Simulation summary

- RuNiCu (I4mm): MACE-MPA-0 (machine-learned potential) volume 12.3 Å³/atom
- lautite (CuAsS) (Pnma), +2% isotropic strain within the (001) plane: r²SCAN volume 19.6 Å³/atom; vs expt.: unstrained CuAsS (Pnma): volume = 19.37 Å³/atom (diffraction)